DFT results

MgxCu1−xWO4 (x = 0.5) (P2/c, no. 13), configurationally random alloy by r2SCAN → volume 10.9 Å³/atom
MnPt2Te6 (C2/m) by r2SCAN+rVV10 → volume 27.1 Å³/atom
CuGa(S1−xSex)2 (x = 0.104) (I-42d, no. 122), configurationally random alloy by r2SCAN → volume 18.9 Å³/atom
Cu17In2 (R-3m, no. 166) by r2SCAN → volume 12.9 Å³/atom
InxGa1−xAs (x = 0.889) (F-43m, no. 216), configurationally random alloy by r2SCAN+rVV10 → volume 27.4 Å³/atom
Pt1.5Sc1.5In (Pm, no. 6), configurationally random alloy by r2SCAN (remark: The cell didn't keep the structure that is given, since its atoms moved up to 3.9 Å from their sites and it was strained by 8%, so its values are those of a distorted form) → volume 20.0 Å³/atom
Ba2Y0.25Tm0.75RuO6 (Fm-3m, no. 225), configurationally random alloy by r2SCAN → volume 14.3 Å³/atom
SrCa3Pt (Pmn21, no. 31) by r2SCAN+rVV10 → volume 37.9 Å³/atom
Cu2SiSe1.5S1.5 (Cc), random alloy by r2SCAN → volume 19.0 Å³/atom
NixMg1−xAu2F8 (x = 0.2) (P21/c, no. 14), configurationally random alloy by r2SCAN+U → volume 13.9 Å³/atom
Ca3Ge0.095Sn0.905O (Pm-3m, no. 221), configurationally random alloy by r2SCAN → volume 22.2 Å³/atom
ZnxMn1−xS (x = 0.5) (F-43m, no. 216), configurationally random alloy by r2SCAN → volume 20.5 Å³/atom
AgIn(Te1−xSx)2 (x = 0.625) (I-42d, no. 122), configurationally random alloy by r2SCAN+rVV10 → volume 27.3 Å³/atom
ZrxTe1−xSe2 (x = 0.741) (P-3m1, no. 164), configurationally random alloy by r2SCAN+rVV10 → volume 26.3 Å³/atom
TiS (P-6m2) by r2SCAN → volume 14.8 Å³/atom; vs measured: TiS (R-3m): volume = 14.86 Å³/atom (diffraction)
W4O10(PO4) (P212121, no. 19) by r2SCAN → volume 13.7 Å³/atom; vs measured: volume = 13.56 Å³/atom (diffraction)
Zr0.875Ru0.125O2 (P21/c), random alloy by r2SCAN → volume 11.7 Å³/atom
ZrMnP (Pnma) by r2SCAN → volume 14.8 Å³/atom
TiV8 (C2/m, no. 12) by r2SCAN → volume 14.1 Å³/atom
U2Fe3IrP4 (P-4m2, no. 115) by r2SCAN → volume 14.3 Å³/atom
Cs2LiAlP2 (Ibam, no. 72) by r2SCAN+rVV10 → volume 26.6 Å³/atom
YGe1−xCox (x = 0.5) (Cmcm, no. 63), configurationally random alloy by r2SCAN → volume 22.1 Å³/atom
GeTe1−xSex (x = 0.067) (R3m, no. 160), configurationally random alloy by r2SCAN+rVV10 → volume 26.9 Å³/atom
ZrGe0.35Si0.65O4 (I41/a), random alloy by r2SCAN → volume 10.1 Å³/atom